DFT results

Crystal; Symmetry; System; Method; Remark; Result; observed
PbCdSn2Te3Se; Pmmm; -; HSE06 hybrid DFT; -; computed bandgap 0.0 eV; -
Ta2ZrC3(010) slab; C2/c, monoclinic; 9.6 Å thick; HSE06 hybrid DFT; -; vacuum work function 3.2 eV; -
ZnHf4GeC2; P-6m2, hexagonal; titanium atom occupying a hafnium lattice site (site 2 of 2), site fraction 1/16; HSE06 hybrid DFT; -; energy of substitution 0.1 eV; -
Al3Cu3NbTa; P4mm, tetragonal; neutral vacant copper site (next to 4 Al, 4 Cu and 4 Nb), 32-atom supercell; PBEsol+DMFT; -; "largest screened d-shell local moment in the paramagnetic phase 0.271 μB; largest instantaneous d-electron local moment 1.821 μB"; -
Cd2MgSTe2(11-20) slab; P3m1, trigonal; 4.4 Å thick; DFT (PBEsol); -; ionization energy 5.8 eV; -
YCuSi; Pmmm; -; HSE06 hybrid DFT; -; N(E) within ~0.4 eV of EF 0.349 states/eV per atom; -
Sn3TaS7Se; P3m1, trigonal; neutral selenium-on-tin antisite (site 3 of 3), vs. pure elements, 36 atoms/cell; HSE06+D3(BJ); doubtful: it includes the strain energy of another functional's geometry; ΔEf 2.8 eV; -
CoRu4Mo(11-20) slab; P-6m2, hexagonal; 5.4 Å thick; DFT (PBEsol); -; vacuum work function 4.5 eV; -
Rh9La3B2Ge; P-3m1, trigonal; neutral vacant rhodium site (10-fold site), vs. pure elements, 30 atoms/cell; HSE06 hybrid DFT; doubtful: it includes the strain energy of another functional's geometry; ΔEf 0.7 eV; -
Sn5Ge7; Cm, monoclinic; thallium atom occupying a tin lattice site (site 2 of 5), site fraction 1/10; DFT (PBEsol); -; N(E) within ~0.4 eV of EF 0.160 states/eV per atom; -
NbTi2ScC4; Imma, orthorhombic; -; mBEEF; doubtful: it includes the strain energy of another functional's geometry; formation energy from the elements -0.8 eV per atom; -
AlAuTi(110) slab; I4mm, tetragonal; 8.3 Å thick; DFT (PBEsol); -; surface formation energy 1.6 J m⁻²; -
AlFeCo2; Fm-3m, cubic; arsenic atom occupying an aluminum lattice site, site fraction 1/8; DFT (PBEsol); -; "N(E) within ~0.4 eV of EF 0.582 states/eV per atom; spin polarization P close to the Fermi level -29.29 %; total spin moment per cell 41.02 μB; maximum local spin moment 2.776 μB"; -
MgHfNiZn; F-43m; (110) surface, 4.4 Å film; DFT-LDA; doubtful; N(E) within ~0.2 eV of EF 0.801 states/eV per atom; -
K2Li2RhO4; C2/m; Na substituting for Li, 25% Na; optB88-vdW; -; "total spin moment per cell 2 μB; maximum local spin moment 0.564 μB"; -
titanium trisulfide (TiS3); P21/m, monoclinic; lead atom occupying a sulfur lattice site (site 3 of 3), site fraction 1/24; HSE06 hybrid DFT; -; "computed largest Eg near the Fermi energy 0.407 eV; computed energy separation between the highest filled and lowest empty states 0.407 eV; total spin moment per cell 2 μB; maximum local spin moment 0.536 μB"; undoped TiS3 (P21/m): band gap 1.07 eV (optical absorption)